DFT results

[DFT (PBEsol)] ScAl3N4 (Pmn21): density ρ = 3.35 g/cm³, E_compound − E_competing phases = 117 meV/atom
[r2SCAN meta-GGA] In2KO3 (I4/mmm), (001) surface: IP = 3.60 eV
[r²SCAN+rVV10] Zn2GaAl (R-3m): heat of formation = 0.06 eV/atom
[MPB, on r²SCAN with the gap of G0W0 from r²SCAN] Lu2O3 (Ia-3), gap: G0W0: short-wavelength limit of anomalous group-velocity dispersion in a waveguide = 531 nm
[r²SCAN+rVV10] AsAu3S3 (R3c), (21-31) surface (remark: may be polar): surface energy per unit area = 0.56 J m-2
[r²SCAN+U] IrMn7O16 (Cmmm): volume = 9.5 A^3/atom
[r2SCAN meta-GGA] NiSbY (P6_3mc): shear modulus = 60 GPa, elastic modulus = 150 GPa
[r²SCAN, from the optical spectrum] Cl3Na4P2Sn2 (R-3m): Drude plasma frequency = 1.51 eV
[r²SCAN+rVV10] CdAl2SiN4 (Pc): volume = 11.1 A^3/atom
[r2SCAN meta-GGA] Sc4RuIr3 (Im-3m): net spin moment = 0.00 μB per atom
[r2SCAN meta-GGA] Ga8O15Sn2 (C2/c), (10-1) surface (remark: perhaps lowered by a distortion): surface energy per unit area = 0.36 J m-2
[HSE06 hybrid DFT] Al3As4Ga (I-42m): calculated direct band gap = 2.09 eV; vs observed: Ga0.25Al0.75As (alloy, F-43m): smallest direct gap 2.42 eV (300 K, Schottky barrier photoresponse)
[AMSET without the carriers' screening of phonons (r²SCAN's bands fitted to HSE06's, with spin-orbit coupling)] MgSb2Te4 (R-3m): AMSET electron drift mobility at T = 300 K = 537 cm²/(V s), AMSET-calculated power factor (PF) at 300 K, maximised over electron concentration = 3.9 μW/(cm K²), thermoelectric power from AMSET for 10¹⁹ electrons/cm³ at 300 K = -93 μV/K, maximum n-type thermoelectric figure of merit at 300 K for an assumed κ_L = 0.11, second-best-axis μ_n at 300 K computed with AMSET = 738 cm²/(V s), polar optical phonon scattering rate of electrons in the pure crystal at 300 K = 27.4 per ps
[r2SCAN meta-GGA] double perovskite Ba2O6ScTa (Fm-3m): static relative permittivity = 38.4
[revTPSS] AgAl4Ga4 (I4/mmm): density ρ = 5.53 g/cm³, density of states at the Fermi level = 0.33 per eV per atom
[HSE06 hybrid DFT] CSe2 (Cmce): calculated direct band gap = 2.67 eV
[strained cells' levels (r²SCAN, without spin-orbit coupling)] pyrite-type CdS2 (Pa-3), temperature: 900, bands: hse06, carriers: electrons, doping: 19: CBM deformation potential E_def = 2.9 eV
[r2SCAN meta-GGA] MgO6Sr2Te (C2/m), (111) surface: surface energy per unit area = 1.47 J m-2
[phonons alone in r²SCAN, at 300 K] B6SZr4 (P-6m2): electron MFP at 300 K from r²SCAN = 30.7 nm
[r2SCAN meta-GGA] RuV (P4/nmm): spin polarization of the current (negative for minority spin) = 0.00 %, minimum directional plasma frequency = 4.10 eV, highest Drude plasma frequency along any direction = 5.90 eV, ρλ product = 7.8 10⁻¹⁶ Ω m², minimum ρλ over the transport axes = 6.5 10⁻¹⁶ Ω m², highest ρλ among the transport axes = 13.3 10⁻¹⁶ Ω m²
[r2SCAN meta-GGA] B2V (I4_1/amd): electron-phonon resistivity at 300 K = 12.5 μΩ-cm; vs observed: B2V (P6/mmm): resistivity 13 μΩ cm
[r2SCAN meta-GGA] LiIn2 (Immm): ratio of the second-largest to the largest principal plasma energy = 0.80, solar absorption efficiency of a flat surface = 28 %, luminous transmittance in daylight (10 nm film) = 12 %, LSPR quality factor −ε′/ε″ (λ = 633 nm) = 0.00, reflectance at 633 nm = 65 %, polarization contrast in reflectance at 633 nm = 22 points
[r2SCAN meta-GGA] Fe6Ge2Mn (P-3m1), (0001) surface: surface energy per unit area = 2.09 J m-2
[DD-r²SCANH] Dy2O3 (P-3m1) (remark: 4f levels left out): calculated bandgap = 6.71 eV; vs observed: Dy2O3 (Ia-3): band gap 4.9 eV
[HSE06 hybrid DFT] BaKSi2Te8TlZn2 (P222): calculated bandgap = 1.71 eV
[Boltzmann equation in r²SCAN+U+rVV10] CdI2-type NiO2: wave-like tunneling fraction of the lattice thermal conductivity at 300 K from the Boltzmann transport equation with r2SCAN+U = 0.06 %, smallest principal value of the lattice thermal conductivity tensor at 300 K from the Boltzmann transport equation with r²SCAN+U = 5.38 W/(m K), ratio of κ_ph along the most conductive direction to that along the least conductive (300 K, Boltzmann equation, r²SCAN+U) = 77.41, mean relative phonon linewidth at 300 K (BTE, r2SCAN+U) = 0.17 %, Tr(κ_ph)/3 at 300 K from the phonon Boltzmann equation at the r2SCAN+U level = 279.42 W/(m K)
[DFT (PBEsol)] MgRhScSn (F-43m): heat of formation = -0.61 eV/atom
[r2SCAN meta-GGA] In2Mg2PtRu (P4_2/nnm): heat of formation = -0.43 eV/atom
[HSE06 hybrid DFT] Ag3NaO6Si2 (Pca2_1): calculated bandgap = 2.52 eV
[HSE06 hybrid DFT] O5Sr2Tl2 (Cmc2_1): calculated direct band gap = 2.57 eV
[r²SCAN+U] CsCu2O2Tl (Imm2): net spin moment = 0.00 μB per atom
[HSE06+D3] Se2Si (Ibam): heat of formation = -0.48 eV/atom; vs observed: formation enthalpy -180 kJ/mol (298 K, thermochemical tables)